Computed values

PBE+D3(BJ) gives Hf₃VS₈ [P2/m] a net spin moment of 0.08 μB/atom.

DFT-PBE predicts that NiAl [P6̄m2] (fixed AgAl cell) has a net spin moment of 0.00 μB/atom.

revPBE predicts that Fe₃Co₂Mn [P3̄m1] (+1.5% equibiaxial strain in (0001)) has a net spin moment of 2.17 μB/atom.

DFT-PBE gives MnFePtNi [Pmmm] (applied [100]–[010] shear of +4.5%) a net spin moment of 0.00 μB/atom.

DFT-r2SCAN predicts that Pb₂CoReO₆ [I4/m] (remark: doubtful) has a net spin moment of 0.20 μB/atom.

When unstrained Fe5Co4Ni (alloy, Im-3m) is measured, the saturation moment per atom is 2.126 μB (300 K, VSM saturation at room temperature). rSCAN predicts that Fe₅Co₄Ni [R3̄m] (+2.25% equibiaxial strain in (0001)) has a net spin moment of 2.29 μB/atom.

PBE+U gives Na₂MnSnO₄ [Pmn2₁] a net spin moment of 0.62 μB/atom.

revTPSS gives a nanosheet of FeCl₃ a net spin moment of 0.00 μB/atom.